DFT results

Measurements on unstrained HgI (I4/mmm) find a volume of 35.39 Å³/atom (diffraction).
Task: estimate the LDA result for moschelite (HgI) (+1.5% uniaxial strain along [100]).
Answer: V/N 32.1 Å³ per atom

Task: estimate the r²SCAN result for Bi1 Cu1 O1 Te1 (P4/nmm) (-1% biaxial strain in the (100) plane).
Answer: V/N 19.3 Å³ per atom

Task: estimate the LDA result for Cd1 Cu2 O4 (Fd-3m).
Answer: V/N 10.9 Å³ per atom

Q: What does GFN1-xTB (tight binding) give for Mo3 S3 Se5 W1 (P3m1) (+3% biaxial strain in the (0001) plane)?
A: The V/N is 19.8 Å³ per atom.